| compound | space group | system | theory | remark | result | measured |
|---|---|---|---|---|---|---|
| In3GaP4 | Amm2 | +1.12% shear strain between [100] and [010] | HSE06@PBE | - | calculated bandgap energy 1.32 eV | In0.75Ga0.25P (P63mc): band gap = 1.6 eV (nanostructure, 10 K, photoluminescence assigned to band-to-band emission) |
| Co1 Mo2 S4 | C2/m, monoclinic | under biaxial strain of +1% in the (010) plane | GFN1-xTB (tight binding) | - | N(E) within ~0.2 eV of EF 0.731 states/eV per atom; strain energy per atom 1.989 meV per atom; direction-averaged in-plane stress σip (positive for tension) 1.979 GPa | - |
| dimanganese phosphide (Mn₂P) | P-62m, hexagonal | - | WC | - | N(E) within ~0.2 eV of EF 0.884 states/eV per atom; spin polarization around the Fermi energy 30.16 %; largest local magnetic moment (spin contribution) 2.443 Bohr magnetons | ordered moment = 1.68 μB (hexagonal, for Mn, 4.2 K, Mn II site) |
| Cd3 Hg1 S6 Zn2 | Cm, monoclinic | - | DFT-r2SCAN | - | electron band mass 0.15 mₑ | - |
| Cd1 Hf2 O6 Zn1 | R3, rhombohedral | - | DFT-r2SCAN | - | calculated bandgap energy 4.01 eV | - |
| Hf1 Mn1 O6 Sr2 | P4/mmm, tetragonal | - | DFT-r2SCAN | not the ground state; doubtful | N(E) within ~0.2 eV of EF 0.086 states/eV per atom; spin polarization around the Fermi energy -14.03 % | - |
| Cd1 Li1 | Fd-3m, cubic | lattice parameters set to LiAl values | WC | without LO-TO splitting | top zone-centre optical mode 410 cm^-1 | - |
| Ag2 C1 O7 Si1 Sn1 | P2₁/m, monoclinic | - | DFT-PBEsol | doubtful | directional harmonic mean hole mass ⟨1/mh*⟩⁻¹ 4.729 mₑ | - |
| Hf1 O6 Si1 Zr1 | P3m1, trigonal | - | DFT-r2SCAN | - | electron band mass 1.56 mₑ | - |
| alpha-GeTe | R3m | - | PET-OMat-S (machine-learned potential) | - | Voigt–Reuss–Hill shear modulus 19.42 GPa; aggregate Young's modulus Y (VRH) 47.70 GPa; c11 71.46 GPa; c12 20.04 GPa; c13 18.88 GPa; c33 29.55 GPa | shear modulus = 20 GPa (resonant ultrasound spectroscopy at room temperature), Young's modulus = 50.9 GPa (resonant ultrasound spectroscopy at room temperature) |
| C3 Ge2 Pb1 | P3m1, trigonal | - | DFT-r2SCAN | - | heat of formation 0.90 eV/atom | - |
| S1 Se3 W2 | C2/m, monoclinic | - | r2SCAN+D3(BJ) | - | smallest first-neighbour distance of selenium 2.524 angstrom; longest Se bond length in the first coordination shell 2.539 angstrom | - |
| TaNbMo2S8 | Imm2 | +1% biaxial strain in the (010) plane | PBE+D3(BJ) | - | unit-cell parameter a 3.256 angstrom; cell length b 23.90 angstrom; c 5.647 angstrom; mass per unit volume 5.458 g/cm^3; ⟨dNN⟩ 2.437 angstrom; smallest first-neighbour distance of tantalum 2.447 angstrom | - |
| Nb1 Se5 Ta1 | Cm, monoclinic | - | MACE-MPA-0 (machine-learned potential) | - | volume 34.0 Å³ per atom | - |
| Cu1 Fe2 S4 Sc1 | P4/mmm, tetragonal | - | DFT-PBEsol | - | net magnetic moment μ 0.56 Bohr magnetons per atom | - |
| N3 Nb1 Ta2 | P-6, hexagonal | under biaxial strain of -1.2% in the (0001) plane | PET-OMat-S (machine-learned potential) | - | volume 11.4 Å³ per atom | - |